Calculated properties

Q: What does SevenNet-l3i5 (machine-learned potential) give for Li2SrTa2O7 (No. 139) ((001) plane strained biaxially by +1.2%) (remark: without LO-TO splitting)?
A: The highest zone-center phonon is 767 cm⁻¹.

Task: estimate the DFT-PBEsol result for ZrTi2MoN4 (No. 160) ((10-10) plane strained biaxially by +3.6%).
Answer: volume 10.5 Å³ per atom

Task: estimate the DFT-PBEsol result for RbBr2F (No. 123).
Answer: lowest optical phonon at the zone centre (negative if imaginary) 45.04 cm⁻¹

Task: estimate the DFT-PBE result for AuAl5S8 (No. 216).
Answer: bulk modulus 87 GPa

Experiment gives unstrained LiTaO3 (R3c) a volume of 10.57 Å³/atom (293 K, diffraction).
Task: estimate the DFT-PBEsol result for LiNbO3-type LiTaO3 ((0001) plane strained biaxially by +1.2%).
Answer: volume 10.7 Å³ per atom

Q: What does DFT-PBE give for ZrV2N3 (No. 71) (lattice fixed to that of ZrTi2N3)?
A: The density of states within about 0.2 eV of the Fermi level is 0.719 states/eV per atom.

Task: estimate the DFT-PBE result for InBP2 (No. 115).
Answer: density 4.301 g/cm³, mean distance to the nearest neighbour 2.190 Å, lattice constant a 3.596 Å, lattice constant c 5.601 Å and mean distance from the In site to its 4 nearest neighbours 2.507 Å

Q: What does DFT-r2SCAN give for Zn2Ge2AsP3 (C2) (at 6 GPa)?
A: The hole mass (harmonic mean over directions) is 0.220 m_e.

Q: What does DFT-PBE give for Bi2IrMnO6 (No. 99)?
A: The formation energy is -0.99 eV per atom.

Task: estimate the EAM (force field) result for CoAl3 (No. 221) (+1.2% strain applied along the [111] axis).
Answer: energy relative to the unstrained cell 0.795 meV/atom and uniaxial stress, positive in tension 1.460 GPa

Task: estimate the PBE+U result for CuZnGe2O6 (No. 146) (remark: doubtful).
Answer: magnetic moment 0.10 μB per atom

Task: estimate the vdW-DF-cx result for MnPtTe2 (No. 51) (+2% axial strain along [100] at fixed cross-section).
Answer: density of states within about 0.2 eV of the Fermi level 0.657 states/eV per atom, spin polarisation near the Fermi level -19.15 % and largest spin moment on one atom 3.307 μB